{"compound": "MgTiO3", "space_group": "C2/m", "observed": "MgTiO3 (geikielite, R-3): band gap 3.7 eV", "method": "r²SCAN", "theoretical smallest direct gap [eV]": 3.264}
{"compound": "α-GeTe", "space_group": "R3m", "method": "WC", "theoretical smallest direct gap [eV]": 0.751}
{"compound": "monoclinic Ga2O3(001) surface", "system": "film thickness 17.1 Å", "observed": "bulk Ga2O3 (β, C2/m): smallest direct gap 4.9 eV (ARPES)", "method": "GGA-PBE", "theoretical smallest direct gap [eV]": 0.999}
{"compound": "AuAlAsBr", "space_group": "Cc", "system": "(010) surface, 9.1 Å film", "method": "GGA-PBE", "theoretical smallest direct gap [eV]": 1.746}
{"compound": "wurtzite SiC(10-10) surface", "system": "H-terminated 5.3 Å slab", "observed": "bulk SiC (cubic, F-43m): smallest direct gap 6.0 eV (300 K)", "method": "HSE06@PBE", "theoretical smallest direct gap [eV]": 4.611}
{"compound": "thortveitite-type In2Ge2O7", "space_group": "C2/m", "observed": "band gap 4.43 eV", "method": "HSE06@PBE", "theoretical smallest direct gap [eV]": 3.768}
{"compound": "HfPt3S3Se5", "space_group": "Pm", "method": "HSE", "theoretical smallest direct gap [eV]": 1.434}
{"compound": "2H-Si0.5Ge0.5(11-20) surface", "system": "H-terminated 5.9 Å slab", "method": "rev-vdW-DF2", "theoretical smallest direct gap [eV]": 2.638}
{"compound": "InTe", "space_group": "P-6m2", "system": "free-standing 2D crystal, 1 monolayer", "observed": "InTe (P63/mmc): band gap 2.1 eV (film, 1 layer, scanning tunnelling spectroscopy)", "method": "r²SCAN+D3(BJ)", "theoretical smallest direct gap [eV]": 2.019}
{"compound": "Bi2Te3", "space_group": "R-3m", "system": "free-standing 2D crystal, 3 ML", "observed": "bulk Bi2Te3 (R-3m): smallest direct gap 0.18 eV", "method": "HSE06@PBE", "theoretical smallest direct gap [eV]": 0.720}
{"compound": "KMgBi(100) surface", "space_group": "P4/nmm", "system": "film thickness 9.7 Å", "observed": "bulk KMgBi (P4/nmm): band gap 0.02 eV (single crystal, 5.2 K, scanning tunnelling spectroscopy)", "method": "HSE06@PBE", "theoretical smallest direct gap [eV]": 0.990}
{"compound": "MoSSe", "space_group": "P63mc", "method": "PBE0@PBE", "theoretical smallest direct gap [eV]": 2.889}
{"compound": "SnGeSeTe", "space_group": "P21/m", "system": "sheet, 2 layers", "method": "rev-vdW-DF2", "theoretical smallest direct gap [eV]": 0.976}
{"compound": "LaSO(110) surface", "space_group": "Cmce", "system": "film thickness 8.0 Å", "method": "HSE06@PBE", "theoretical smallest direct gap [eV]": 3.159}
{"compound": "thortveitite-type Cd2As2O7", "method": "PBE0@PBE", "theoretical smallest direct gap [eV]": 4.382}
{"compound": "B3AlP2As2(010) surface", "space_group": "Cm", "system": "film thickness 3.4 Å", "method": "GGA-PBEsol", "theoretical smallest direct gap [eV]": 1.318}
{"compound": "4H-SnS2", "space_group": "P6_3mc", "observed": "SnS2 (P-3m1): smallest direct gap 2.88 eV (optical measurement)", "method": "PBE+D3", "theoretical smallest direct gap [eV]": 1.382}
{"compound": "H-LaBO3", "space_group": "P21/m", "system": "(010) surface, 5.1 Å film", "method": "HSE06+D3(BJ)", "theoretical smallest direct gap [eV]": 5.312}
{"compound": "BaSrF4", "space_group": "P4/nmm", "system": "(100) surface, 4.2 Å film", "method": "HSE06@PBE", "theoretical smallest direct gap [eV]": 7.714}
{"compound": "beta-Si3N4(0001) surface", "system": "film thickness 4.4 Å", "observed": "bulk Si3N4 (Fd-3m): band gap 5.05 eV", "method": "r²SCAN+D3(BJ)", "theoretical smallest direct gap [eV]": 1.677}
{"compound": "ScZnAlO4(11-20) surface", "space_group": "R3m", "system": "film thickness 4.8 Å", "method": "r²SCAN", "theoretical smallest direct gap [eV]": 3.499}
{"compound": "strontiofluorite (SrF2)", "system": "(311) face, film thickness 10.6 Å", "method": "r²SCAN+D3(BJ)-ATM", "theoretical smallest direct gap [eV]": 6.180}
{"compound": "InGaPSb", "space_group": "P3m1", "method": "HSE", "theoretical smallest direct gap [eV]": 0.664}
{"compound": "BeZnO2", "space_group": "I-42d", "method": "HSE06@PBE", "theoretical smallest direct gap [eV]": 4.646}